{"compound": "ZrO2", "space_group": "C2/m", "method": "TPSS", "remark": "doubtful: it includes the strain energy of another functional's geometry", "enthalpy of formation [eV/atom]": -3.44, "experiment": "ZrO2 (phase not stated): formation enthalpy = -1096.7 kJ/mol, or -3.7889 eV/atom"}
{"compound": "Sn3Si4Ge7", "space_group": "R3m", "system": "R3m order with 43% unlike pairs", "method": "r2SCAN", "enthalpy of formation [eV/atom]": 0.09}
{"compound": "La3Si2", "space_group": "P4/mbm", "method": "PBEsol", "enthalpy of formation [eV/atom]": -0.65}
{"compound": "In8N4P2SbAs", "space_group": "Cm", "method": "HSE06", "enthalpy of formation [eV/atom]": 0.15}
{"compound": "Ba2PbAl", "space_group": "R3m", "method": "r2SCAN", "enthalpy of formation [eV/atom]": -0.39}
{"compound": "Li3Sn", "space_group": "Fm-3m", "method": "RPA@r²SCAN", "remark": "doubtful: it includes the strain energy of another functional's geometry", "enthalpy of formation [eV/atom]": -0.40}
{"compound": "PdSe2", "space_group": "P63/mmc", "method": "rVV10", "enthalpy of formation [eV/atom]": -0.01}
{"compound": "WCo4Au4", "space_group": "Cm", "method": "r2SCAN", "remark": "doubtful", "enthalpy of formation [eV/atom]": 0.28}
{"compound": "Pb2Lu2ZnW2O12", "space_group": "R-3", "method": "PBEsol", "enthalpy of formation [eV/atom]": -2.30}
{"compound": "CrCo3", "space_group": "Pm-3m", "method": "MS-PBEl", "enthalpy of formation [eV/atom]": 0.16}
{"compound": "TiScBr6", "space_group": "R-3", "method": "GAM", "enthalpy of formation [eV/atom]": -1.27}
{"compound": "Cd4Zn3S6Se", "space_group": "R3m", "method": "HSE06", "enthalpy of formation [eV/atom]": -0.79}
{"compound": "Ag5Cu3", "space_group": "I4mm", "method": "HSE06", "enthalpy of formation [eV/atom]": 0.06}
{"compound": "Ti9Al3CN2", "space_group": "P-3m1", "method": "optPBE-vdW", "remark": "doubtful: it includes the strain energy of another functional's geometry", "enthalpy of formation [eV/atom]": -0.87}
{"compound": "HgZn6S7", "space_group": "R3m", "method": "PET-OMat-S+D3(BJ) (machine-learned potential)", "enthalpy of formation [eV/atom]": -0.76}
{"compound": "Na3Ba3Sb2Bi", "space_group": "P-62m", "method": "LDA", "enthalpy of formation [eV/atom]": -0.87}
{"compound": "Ca4Cd2As2BiSb", "space_group": "Cm", "method": "mBEEF", "remark": "doubtful: it includes the strain energy of another functional's geometry", "enthalpy of formation [eV/atom]": -0.92}
{"compound": "Cu3Ni3C2", "space_group": "R32", "method": "RPA@r²SCAN", "remark": "doubtful: it includes the strain energy of another functional's geometry", "enthalpy of formation [eV/atom]": 0.35}
{"compound": "Cd2HfZrN4", "space_group": "P2/m", "method": "r2SCAN", "enthalpy of formation [eV/atom]": -0.93}
{"compound": "Au6Cu5", "space_group": "Immm", "method": "SG4", "remark": "doubtful: it includes the strain energy of another functional's geometry", "enthalpy of formation [eV/atom]": 0.00}
{"compound": "Ta4AuHgC2", "space_group": "P-6m2", "method": "PET-OMAD-S (machine-learned potential)", "enthalpy of formation [eV/atom]": -0.49}
{"compound": "Mg3Cu3As4", "space_group": "P-43m", "method": "PBEsol", "enthalpy of formation [eV/atom]": -0.14}
{"compound": "Hf4MoGa", "space_group": "P4/mcc", "method": "PBEsol", "enthalpy of formation [eV/atom]": -0.17}
{"compound": "Pb2MnTe4", "space_group": "R-3m", "method": "r²SCAN+rVV10", "enthalpy of formation [eV/atom]": -0.36}
{"compound": "Ti2InAl", "space_group": "P4/mmm", "method": "HSE06", "enthalpy of formation [eV/atom]": -0.34}
{"compound": "MnSnSb2O8", "space_group": "Cmmm", "method": "rMS-RPBEl", "remark": "not the ground state; doubtful: it includes the strain energy of another functional's geometry", "enthalpy of formation [eV/atom]": -1.36}
{"compound": "Au2In3Bi2", "space_group": "Fmm2", "method": "SevenNet-0 (machine-learned potential)", "remark": "doubtful: it relaxed to a cell whose proportions differ from the given one's by over 8%", "enthalpy of formation [eV/atom]": -0.04}
{"compound": "hexagonal VSi2", "method": "RPA@PBEsol", "remark": "doubtful: it includes the strain energy of another functional's geometry", "enthalpy of formation [eV/atom]": -0.42, "experiment": "formation enthalpy = -112 kJ/mol (give or take 0.021, by high-temperature calorimetry)"}
{"compound": "C13H6Te12", "space_group": "P-1", "method": "rVV10", "enthalpy of formation [eV/atom]": 0.53}
{"compound": "La2PtAuGa4Al8", "space_group": "I4/mmm", "method": "r2SCAN", "enthalpy of formation [eV/atom]": -0.68}
{"compound": "AuIn2BiSe2", "space_group": "I-4m2", "method": "PET-MAD-S 1.6 (machine-learned potential)", "enthalpy of formation [eV/atom]": -0.22}
{"compound": "Be3Mg3SeTe5", "space_group": "P3m1", "method": "r2SCAN", "enthalpy of formation [eV/atom]": -0.76}